First-principles data

PBE gives ordered Ge1.5Si1.5N4 [C2] a V/N of 10.7 Å^3/atom.

PBE predicts that orthorhombic iron(II) disulfide has a V/N of 13.6 Å^3/atom. Experiment gives it a volume of 13.61 Å³/atom (diffraction).

PBEsol predicts that L12 Cu3Zn has a V/N of 11.8 Å^3/atom.

optB86b-vdW predicts that AlGe [Cmmm] has a V/N of 17.9 Å^3/atom.